Calculated properties

crystal  space group  system  theory  remark  result  experimental value
Y2S2Se  Immm  -  LDA  -  cell volume per atom 25.7 Å^3/atom  -
K2NaPO4  I-4  -  r2SCAN  -  cell volume per atom 15.5 Å^3/atom  -
TaV3Ga4  Cm  -  r2SCAN  -  cell volume per atom 14.5 Å^3/atom  -
ZrCu2Ga  P4/mmm  -  PET-OMAD-S (machine-learned potential)  -  formation enthalpy -0.19 eV per atom  -
SrNiCuGa  R3m  -  MACE-MPA-0 (machine-learned potential)  -  formation enthalpy -0.32 eV per atom  -
Sr3ZnN  Pm-3m  -  PBEsol  -  DOS within ~0.2 eV of EF 0.692 states/eV per atom; G_VRH 25.52 GPa; E_Hill 62.87 GPa; elastic constant C11 78.34 GPa; elastic constant C12 19.45 GPa; elastic constant C44 23.19 GPa  -
NaAgCdSnO4  I-4  -  r2SCAN  -  lowest optical-branch frequency at the BZ center (negative for an imaginary mode) 42.88 cm^-1  -
LuScHfC2  Imm2  -  PET-MAD-S 1.6 (machine-learned potential)  -  cell volume per atom 16.0 Å^3/atom  -
SrHfPt2  P4/mmm  -  HISS  -  elastic constant C13 58.24 GPa; elastic constant C33 164.3 GPa; elastic constant C44 30.69 GPa; ν_VRH 0.313; aggregate compressional wave velocity VP 3.491 km s⁻¹; polycrystalline transverse sound velocity 1.820 km s⁻¹  -
LaNiRuSi2  I-4m2  -  r2SCAN  without LO-TO splitting  highest phonon wavenumber at q = 0 (without LO–TO splitting) 390 cm^-1  -
MgCd3Te4  Pmm2  -  HSE06  -  lowest optical-branch frequency at the BZ center (negative for an imaginary mode) 35.21 cm^-1  -
Sc2GeMoO8  I-4  -  mTASK  -  calculated minimum direct energy gap 3.493 eV  -
TaCu2  I4/mmm  -  r2SCAN+SOC  -  DOS within ~0.4 eV of EF 0.712 states/eV per atom  -
ScRh2Ag  P4/mmm  -  PET-OMat-S (machine-learned potential)  without LO-TO splitting  highest phonon wavenumber at q = 0 (without LO–TO splitting) 218 cm^-1  -
Cu2SnO2  C2/c  on the lattice of Cu2PbO2  HISS  -  calculated Eg 2.41 eV  -
K2HgTe  Fm-3m  -  PET-OMat-S (machine-learned potential)  -  lowest optical-branch frequency at the BZ center (negative for an imaginary mode) 36.14 cm^-1  -
CaScCu2Ge2  P-3m1  -  optB86b-vdW  -  DOS within ~0.2 eV of EF 0.413 states/eV per atom  -
EuC2  I4/mmm  +3% biaxial strain in the (001) plane, other dimensions held  PBEsol  -  maximum local spin moment 6.531 μB; E_strain 13.28 meV atom⁻¹; avg. in-plane stress (+ = tension) 4.222 GPa  -
KSbF6  R-3  -  optB88-vdW  -  me* 0.90 mₑ  -
Mg4InGaAs2N8  Pm  -  PBEsol  without LO-TO splitting  highest phonon wavenumber at q = 0 (without LO–TO splitting) 771 cm^-1  -
CaRhN  P4/mmm  -  PET-MAD-S 1.6 (machine-learned potential)  -  formation enthalpy -0.76 eV per atom  -
HfTi5Mo2Ga4  C2/m  +0.8% biaxial strain in the (001) plane  r2SCAN  -  cell parameter a 8.736 angstrom; unit-cell parameter b 6.881 angstrom; unit cell dimension c 6.837 angstrom; crystallographic density Dx 7.573 g cm⁻³; mean NN distance 2.722 angstrom; min. Hf–1NN distance 2.734 angstrom  -
CaPdAl6  P4/mmm  -1.6% biaxial strain in the (001) plane  SG4  -  cell volume per atom 18.8 Å^3/atom  -
BaHgAsH  P4/nmm  -  optB88-vdW  -  DOS within ~0.2 eV of EF 0.134 states/eV per atom  -
Ge2TeS2Se  Cm  -  rVV10  -  me* 0.47 mₑ  -
KAg3Se2  P-3m1  -  HSE06  -  calculated Eg 2.40 eV  KAg3Se2 (C2/m): optical gap 1.0 eV (roughly, an indirect gap, at an unstated temperature, by UV–vis spectroscopy)
Si7Ge5P16  P1  -  PET-MAD-S 1.6 (machine-learned potential)  -  cell volume per atom 21.3 Å^3/atom  -
HfSc3Ir2  Fmm2  -  PBEsol  -  lowest optical-branch frequency at the BZ center (negative for an imaginary mode) 95.72 cm^-1  -
rhombohedral AlF3  -  -  vdW-DF  -  cell volume per atom 11.5 Å^3/atom  volume 10.90 Å³/atom (diffraction)
Ca2Cu2AsSb  P-6m2  +2.4% biaxial strain in the (10-10) plane  MS-PBEl  -  cell volume per atom 22.9 Å^3/atom  -
CdInAlTe4  I-4  -  HSE06  -  cell volume per atom 35.0 Å^3/atom  -
La2TiTe  R-3m  -  PBEsol  not the ground state  net spin moment 0.49 μB/atom  -